Computed values

| crystal | space group | system | measured | theory | remark | result |
|---|---|---|---|---|---|---|
| SiTe2 | I41/acd, No. 142 | - | - | DFT (r2SCAN) | - | average volume per atom 36.1 A^3/atom |
| (110)-oriented RhFe2 surface | I4/mmm, No. 139 | - | - | DFT (r2SCAN) | - | surface energy σ 2.41 J/m2 |
| Fe7Te6 | Cmm2, No. 35 | - | - | DFT (r2SCAN) | - | bulk modulus B 27 GPa |
| CrKF3 | Pnma, No. 62 | - | - | hybrid DFT (HSE06) | - | theoretical direct band gap 3.83 eV; calculated density 3.28 g cm⁻³; energy above the convex hull of competing phases -1 meV atom⁻¹ |
| In3Ru | P42/mnm, No. 136 | - | - | a fit to the RPA's screening (on r2SCAN's bands) | - | screening parameter μ 1.28 Å⁻¹ |
| WO3 | P2, No. 3 | - | WO3 (P21/c): band gap = 2.75 eV (crystalline) | DFT (r2SCAN) | - | theoretical E_gap 2.50 eV |
| Ge2N3H | P-3, No. 147 | - | - | hybrid DFT (HSE06) | - | theoretical E_gap 4.10 eV |
| Pd7Fe5Se8 | Pm, No. 6 | - | - | DFT (r2SCAN) | - | magnetization M 0.00 Bohr magnetons per atom |
| AlBN2 | P-4m2, No. 115 | - | - | hybrid DFT (HSE06) | - | theoretical direct band gap 4.38 eV; calculated density 3.42 g cm⁻³; energy above the convex hull of competing phases 389 meV atom⁻¹ |
| Ru3Ti3AsP2 | P-62m, No. 189 | - | - | r2SCAN+rVV10 | - | magnetization M 0.00 Bohr magnetons per atom |
| ZrI2 | P63/mmc, No. 194 | - | - | r2SCAN+D4 | - | calculated density 6.07 g cm⁻³; energy above the convex hull of competing phases 28 meV atom⁻¹ |
| RhZr4H12 | Im-3m, No. 229 | - | - | DFT (r2SCAN) | - | formation enthalpy -0.25 eV atom⁻¹ |
| Ti2ScLiO6 | Pmc21, No. 26 | - | - | hybrid DFT (HSE06) | - | theoretical E_gap 4.89 eV |
| (101)-oriented SnGa2CdP4 surface | P-42m, No. 111 | - | - | r2SCAN+rVV10 | may be polar | surface energy σ 0.94 J/m2 |
| Ti2LuLiO6 | Pmc21, No. 26 | - | - | r2SCAN with the gap of HSE06, with independent particles | - | largest principal refractive index in the long-wavelength limit 2.20; E0 (Wemple-DiDomenico model) 8.2 eV |
| InZn2AgS4 | I-42m, No. 121 | - | - | DFT (r2SCAN) | - | modulus of elasticity in shear 23 GPa; tensile modulus 63 GPa |
| AlDyO3 | P63/mmc, No. 194 | - | - | DFT (r2SCAN) | - | modulus of elasticity in shear 91 GPa; tensile modulus 235 GPa |
| GaSe | P-6m2, No. 187 | - | smallest direct gap = 2.02 eV (2H epsilon layered hexagonal, 300 K, optical absorption) | hybrid DFT (HSE06) | - | theoretical direct band gap 1.64 eV |
| CaWO4 | I41/amd | - | CaWO4 (scheelite, I41/a): density = 6.1 g/cm³ (single crystal) | r2SCAN0 | - | theoretical direct band gap 7.25 eV; calculated density 5.36 g cm⁻³ |
| Ag3YTe3 | R-3, No. 148 | - | - | r2SCAN+rVV10 | - | formation enthalpy -0.64 eV atom⁻¹ |
| icosahedral boron arsenide (B6As) | - | - | density = 3.58 g/cm³ (rhombohedral) | r2SCAN+rVV10 | - | calculated density 3.61 g cm⁻³; energy above the convex hull of competing phases -178 meV atom⁻¹; atomisation energy per atom 6.05 eV atom⁻¹ |
| BiAsO3 | P21/c, No. 14 | - | - | r2SCAN, of the electrons alone, at long wavelengths | - | double refraction 0.105; refraction index 2.173 |
| (11-20)-oriented ScCuTe2 surface | P3m1, No. 156 | - | - | DFT (r2SCAN) | - | surface energy σ 0.47 J/m2 |
| SnCa4Te5 | I4/mmm, No. 139 | - | - | r2SCAN+rVV10 | - | modulus of elasticity in shear 27 GPa; tensile modulus 67 GPa |
| GaHg4Tl2Cl9 | P-1, No. 2 | - | - | HSEsol | - | magnetization M 0.00 Bohr magnetons per atom |
| GaSiAsSe | P-6m2, No. 187 | temperature: 300, mass of: Ga, mass: 24.0 | - | Boltzmann equation in r2SCAN+D4, with Ga's mass set to 24 | - | average lattice thermal conductivity at room temperature (BTE, r2SCAN) with the atomic mass of one element changed 43.36 W/(m K); maximum directional κL at room temperature from the r2SCAN phonon Boltzmann transport equation with one element's mass modified 64.28 W/(m K); lattice thermal conductivity along the least conductive direction at room temperature (BTE, r2SCAN, one element's atomic mass modified) 1.53 W/(m K); κ_lat anisotropy ratio (max/min) at room temperature from the r2SCAN phonon BTE with mass substitution on a single element 41.89; mean phonon thermal conductivity of the isotopically pure crystal at room temperature from the Boltzmann transport equation in r2SCAN, with the mass of one element altered 47.97 W/(m K); mean relative phonon linewidth at room temperature (BTE, r2SCAN, one element's mass changed) 0.36 % |
| NbTlO2F2 | Amm2, No. 38 | - | - | DD-RSH-CAM with spin-orbit coupling | - | theoretical DD-RSH-CAM direct–fundamental gap difference Eg,dir − Eg 0.79 eV |
| Tl2SiTe3 | Pnma | - | - | r2SCAN+rVV10 | - | modulus of elasticity in shear 10 GPa; tensile modulus 27 GPa |
| MgNaBr2Cl | Pnma, No. 62 | - | - | DFT (r2SCAN) | - | calculated density 3.29 g cm⁻³; energy above the convex hull of competing phases 44 meV atom⁻¹; atomisation energy per atom 3.19 eV atom⁻¹ |
| Mo2W3Te6S4 | P1, No. 1 | - | - | DFT (r2SCAN) | - | magnetization M 0.00 Bohr magnetons per atom |
| SiS2 | Fdd2, No. 43 | - | - | DFT (r2SCAN) | - | theoretical direct band gap 3.47 eV |
| CuSbTe2 | P3m1, No. 156 | - | - | r2SCAN+rVV10 | - | LTC in the direction of easiest heat flow at room temperature from the phonon Boltzmann equation at the r2SCAN level 1.54 W/(m K) |